{"compound": "wurtzite-stannite Li2CdGeS4", "system": "temperature: 300", "method": "Boltzmann equation in PET-MAD, on a structure that the potential relaxed and DFT didn't", "average lattice thermal conductivity at 300 K from the Boltzmann transport equation with a machine-learned potential [W/m-K]": 5.05, "MLIP-BTE lattice thermal conductivity κL in the best-conducting direction at 300 K [W/m-K]": 6.18, "lowest principal lattice thermal conductivity (LTC) at 300 K from a phonon BTE calculation with a machine learning potential (MLP) [W/m-K]": 3.63, "ratio of maximum to minimum directional lattice thermal conductivity at 300 K from the Boltzmann transport equation with a machine learning interatomic potential": 1.70, "mean lattice contribution to the thermal conductivity at 300 K with all elements monoisotopic (Boltzmann equation, machine-learnt potential) [W/m-K]": 5.17, "mean frequency-normalised phonon linewidth at 300 K from MLIP-based Boltzmann transport [%]": 1.3}
{"compound": "RbInC2O6", "space_group": "R-3c", "system": "temperature: 300", "method": "Boltzmann equation in PET-MAD, on a structure that the potential relaxed and DFT didn't", "average lattice thermal conductivity at 300 K from the Boltzmann transport equation with a machine-learned potential [W/m-K]": 1.41, "mean lattice contribution to the thermal conductivity at 300 K with all elements monoisotopic (Boltzmann equation, machine-learnt potential) [W/m-K]": 1.42, "mean frequency-normalised phonon linewidth at 300 K from MLIP-based Boltzmann transport [%]": 4.5, "MLIP-BTE fraction of phonon thermal conductivity arising from intermode tunneling at 300 K [%]": 24, "relative contribution of four-phonon processes to the scattering of heat-carrying modes at 300 K, from the Boltzmann transport equation with a machine-learned potential [%]": 23, "phonon mean free path at 50% cumulative lattice thermal conductivity at 300 K (BTE, machine-learning potential) [nm]": 9.5}
{"compound": "RbPdTlP2", "space_group": "Cmcm", "method": "DFT (r2SCAN)", "volume [Å3/atom]": 26.8}
{"compound": "double perovskite barium indium tantalate", "system": "temperature: 600, bands: hse06, doping: 21", "method": "Boltzmann transport at a constant relaxation time (r²SCAN's bands fitted to HSE06's, with spin-orbit coupling)", "p-type Seebeck coefficient S (CRTA, p = 10²¹ cm⁻³, T = 600 K) [μV/K]": 247, "conductivity mass for p-type doping of 10²¹ cm⁻³ at 600 K [m_0]": 2.15, "p-type Fermi surface complexity factor Nv*K* (10²¹ cm⁻³, 600 K)": 6.1, "peak thermoelectric power factor (PF) for holes at 600 K with a constant relaxation time of 10 fs [μW/(cm K²)]": 80.1, "maximum p-type power factor along the best axis at 600 K (τ = 10 fs) [μW/(cm K²)]": 80.1, "thermoelectric power factor (PF) anisotropy ratio, best/worst axis, with hole doping optimised for the best axis (T = 600 K)": 1.0}
{"compound": "ZrV2H4", "space_group": "Fd-3m", "system": "spin-paired calculation", "method": "DFT (r2SCAN)", "ΔHf [eV atom⁻¹]": -0.37}
{"compound": "phenakite-type dilithium tetrafluoroberyllate", "method": "DFT (r2SCAN)", "net spin moment [Bohr magnetons per atom]": 0.00}
{"compound": "SO4Cl2", "space_group": "C2", "method": "vdW-DF3-opt2", "theoretical density [g cm⁻³]": 2.12, "E_compound − E_competing phases [meV/atom]": 95}
{"compound": "nitrosyl fluoroborate ((NO)(BF4))", "space_group": "C2", "expt.": "(NO)(BF4) (orthorhombic, Pnma): density 2.185 g/cm³", "method": "rev-vdW-DF2", "theoretical density [g cm⁻³]": 1.90, "E_compound − E_competing phases [meV/atom]": -32}
{"compound": "guanajuatite (bismuth triselenide)", "system": "gap: G0W0, wavelength: 589, thickness: 500", "expt.": "Bi2Se3 (tetradymite type, R-3m): band gap 0.28 eV", "method": "G₀W₀@r²SCAN (with r²SCAN's spin-orbit coupling added)", "calculated band-gap energy (incl. SOC) [eV]": 1.06, "calculated lowest direct gap minus fundamental gap (SOC included) [eV]": 0.00}
{"compound": "NaCo2As2", "space_group": "I4/mmm", "method": "DFT (r2SCAN)", "theoretical density [g cm⁻³]": 5.68, "E_compound − E_competing phases [meV/atom]": -5, "atomisation energy per atom [eV atom⁻¹]": 3.56, "density of states at the Fermi level [per eV per atom]": 0.39}
{"compound": "Mn2AgHg", "space_group": "Fm-3m", "method": "DFT (r2SCAN)", "√⟨v_F²⟩ [10⁵ m/s]": 6.52}
{"compound": "TaW3B4", "space_group": "Pmm2", "method": "DFT (r2SCAN)", "net spin moment [Bohr magnetons per atom]": 0.00}
{"compound": "ternary skutterudite Ge3Ir2S3", "space_group": "R-3", "method": "hybrid DFT (HSE06)", "calculated bandgap energy [eV]": 1.60}
{"compound": "LiCdInO3", "space_group": "C2/c", "method": "r²SCAN, of the electrons alone", "optical refractive index": 2.129, "refractive index anisotropy (Δn)": 0.050}
{"compound": "SrCaTl4In2", "space_group": "I4/mmm", "method": "r²SCAN, for the best-conducting or the mean polarisation", "ħω_p of the lowest plasmon (most conductive polarisation or polarisation average) [eV]": 10.65}
{"compound": "antiperovskite Sr3SnO", "method": "hybrid DFT (HSE06)", "calculated minimum direct band gap [eV]": 0.18}
{"compound": "KCdAs3O6", "space_group": "P3", "method": "GW (G₀W₀@r²SCAN)", "calculated bandgap energy [eV]": 4.08}
{"compound": "half-Heusler yttrium platinum antimonide", "expt.": "band gap 0.16 eV (high-temperature resistivity)", "method": "HSE06 with spin-orbit coupling", "conduction-band-edge spin splitting calculated with HSE06 [meV]": 0.000, "HSE06 band-gap energy (SOC included) [eV]": 0.58, "HSE06 spin splitting at the valence band maximum [meV]": 2, "HSE06 valence-band split-off energy [eV]": 0.774, "linear-in-k spin-splitting parameter of the conduction band edge from HSE06 [eV Å]": 0.00, "HSE06+SOC band gap indirectness (E_dir − Eg) [eV]": 0.00}
{"compound": "Ru2Al2Si", "space_group": "P-3m1", "method": "DFT (r2SCAN)", "theoretical density [g cm⁻³]": 6.36, "atomisation energy per atom [eV atom⁻¹]": 5.42, "density of states at the Fermi level [per eV per atom]": 0.458}
{"compound": "PbGe4S5", "space_group": "P3m1", "method": "vdW-DF3-opt2", "net spin moment [Bohr magnetons per atom]": 0.00}
{"compound": "DyZnSn", "space_group": "P63/mmc", "method": "a learned potential, Reuss's bound at 300 K, on a structure that the potential relaxed and DFT didn't", "KR (300 K, MLIP) [GPa]": 67.8}
{"compound": "KAl(CN2)2", "space_group": "I-42d", "method": "DFT (r2SCAN)", "maximum zone-center phonon frequency without the nonanalytic correction [1/cm]": 2161, "frequency of the most intense Raman mode in the 120–400 cm⁻¹ range [1/cm]": 185, "Raman efficiency of the most intense line between 120 and 400 cm⁻¹ [10⁻⁹ per cm and steradian]": 56.3, "total Raman scattering efficiency in the 120–400 cm⁻¹ range (excluding LO modes) [10⁻⁹ per cm and steradian]": 147.1, "area of the most intense Raman band in the 120–400 cm⁻¹ range as a percentage of the full-spectrum area [%]": 17}
{"compound": "LiTaH4", "space_group": "I41/amd", "method": "DFT (r2SCAN)", "E_compound − E_competing phases [meV/atom]": -13, "density of states at the Fermi level [per eV per atom]": 0.14}
{"compound": "RbTlBr4", "space_group": "I41/a", "method": "r²SCAN, of the electrons alone", "optical refractive index": 1.776}
{"compound": "Rb2BaCeO4", "space_group": "C2/m", "method": "DFT (r2SCAN)", "calculated minimum direct band gap [eV]": 2.42}
{"compound": "BaYIO6", "space_group": "P312", "method": "DFT (r2SCAN)", "static dielectric constant κ": 11.6}
{"compound": "RbTaB2O6", "space_group": "Ima2", "method": "r²SCAN, of the electrons alone, at long wavelengths", "optical refractive index": 1.772, "refractive index anisotropy (Δn)": 0.043}
{"compound": "BaMg2Si2", "space_group": "I4/mmm", "method": "DFT (r2SCAN)", "E_compound − E_competing phases [meV/atom]": -9, "density of states at the Fermi level [per eV per atom]": 0.15}
{"compound": "HgTaO3", "space_group": "C2/m", "method": "hybrid DFT (HSE06)", "calculated minimum direct band gap [eV]": 4.15, "theoretical density [g cm⁻³]": 7.86, "E_compound − E_competing phases [meV/atom]": -23}
{"compound": "SrGa2Cl8", "space_group": "I-4", "method": "r²SCAN+rVV10", "net spin moment [Bohr magnetons per atom]": 0.00}
{"compound": "CoSBr", "space_group": "Pmmn", "method": "r²SCAN+rVV10, averaged at 300 K", "avg. mh* [m_0]": 0.29}
{"compound": "BaMg3Hg2", "space_group": "P6/mmm", "method": "DFT (PBEsol)", "net spin moment [Bohr magnetons per atom]": 0.00}